Simulation summary

| Formula | Space group | System | Method | Result | measured |
|---|---|---|---|---|---|
| Ti3Cu4 | I4/mmm, #139 | - | AM05 | density of electronic states g(E) within roughly 0.2 eV on either side of the Fermi level 0.562 states/eV per atom; spin polarization near the Fermi level -0.17 %; maximum site-projected spin moment 0.224 μB | ordered moment 0.17 μB (single crystal, for Ti, 5 K, single-crystal neutron diffraction) |
| WAu | Pm-3m, #221 | - | LDA | density of electronic states g(E) within roughly 0.2 eV on either side of the Fermi level 1.289 states/eV per atom; average electron speed at the Fermi level 3.765 10⁵ m/s | - |
| Zr3O | R-3c, #167 | - | PBEsol | density of electronic states g(E) within roughly 0.2 eV on either side of the Fermi level 0.441 states/eV per atom | - |
| NiAgCu2 | P2/m, #10 | - | PBEsol | density of electronic states g(E) within roughly 0.2 eV on either side of the Fermi level 0.513 states/eV per atom; average electron speed at the Fermi level 5.076 10⁵ m/s; modulus of rigidity (Hill average) 54.85 GPa; Hill-averaged Young's modulus 148.0 GPa; VRH Poisson's ratio 0.349; longitudinal sound speed in the polycrystalline material 4.916 km/s | - |
| Mo2RhNi | P4/mmm, #123 | - | HSE06 | density of electronic states g(E) within roughly 0.2 eV on either side of the Fermi level 0.616 states/eV per atom; average electron speed at the Fermi level 5.153 10⁵ m/s; modulus of rigidity (Hill average) 135.7 GPa; Hill-averaged Young's modulus 350.7 GPa; second-order elastic constant C11 554.3 GPa; second-order elastic constant C12 106.0 GPa | - |
| Cr3FeS4 | I-42m, #121 | - | HSE06 | density of electronic states g(E) within roughly 0.2 eV on either side of the Fermi level 0.390 states/eV per atom; spin polarization near the Fermi level 100 %; maximum site-projected spin moment 3.442 μB | - |
| La2Co2Ga | R-3m, #166 | - | HSE06 | density of electronic states g(E) within roughly 0.2 eV on either side of the Fermi level 0.886 states/eV per atom | - |
| RbAgBr3 | I4/m, #87 | - | PBEsol | density of electronic states g(E) within roughly 0.2 eV on either side of the Fermi level 0.232 states/eV per atom | - |
| HfZrSbP | P-6m2, #187 | constrained to the HfZrAsP lattice | r2SCAN | density of electronic states g(E) within roughly 0.2 eV on either side of the Fermi level 0.208 states/eV per atom; modulus of rigidity (Hill average) 92.51 GPa; Hill-averaged Young's modulus 236.6 GPa; second-order elastic constant C11 250.5 GPa; second-order elastic constant C12 122.4 GPa; second-order elastic constant C13 146.4 GPa | - |
| Sc4S | Cmce, #64 | - | r2SCAN | density of electronic states g(E) within roughly 0.2 eV on either side of the Fermi level 1.168 states/eV per atom | - |
| IrPd5 | C2/m, #12 | constrained to the IrNi5 lattice | r²SCAN-L | density of electronic states g(E) within roughly 0.2 eV on either side of the Fermi level 1.151 states/eV per atom | - |
| FeAlGe | P42/mmc, #131 | - | AM05 | density of electronic states g(E) within roughly 0.2 eV on either side of the Fermi level 0.641 states/eV per atom | - |
| Pb2SnZnTe4 | P4/mmm, #123 | - | mBEEF | density of electronic states g(E) within roughly 0.2 eV on either side of the Fermi level 0.162 states/eV per atom | - |
| Ni2Ge | P63/mmc, #194 | -0.8% uniaxial deformation along [11-20] | r2SCAN | density of electronic states g(E) within roughly 0.2 eV on either side of the Fermi level 0.582 states/eV per atom; strain energy Es 0.358 meV atom⁻¹; uniaxial normal stress (compression negative) -1.093 GPa | - |
| SnGe3 | R3m, #160 | pressure: 1 GPa | PBEsol | density of electronic states g(E) within roughly 0.2 eV on either side of the Fermi level 0.060 states/eV per atom | - |
| MoSe2 | P21/m, #11 | -3.6% biaxial strain in (001), no Poisson relaxation | r²SCAN+D3(BJ) | density of electronic states g(E) within roughly 0.2 eV on either side of the Fermi level 0.224 states/eV per atom; strain energy Es 42.30 meV atom⁻¹; mean in-plane stress (negative in compression) -9.198 GPa | - |